{"compound": "Te", "space_group": "Fmmm", "method": "vdW-DF-cx", "volume [Å³/atom]": 30.0, "lab value": "Te (P3121): volume = 33.99 Å³/atom (diffraction)"}
{"compound": "GeTiV", "space_group": "I4/mmm", "method": "TPSS", "density of states within about 0.2 eV of the Fermi level [states/eV per atom]": 0.569}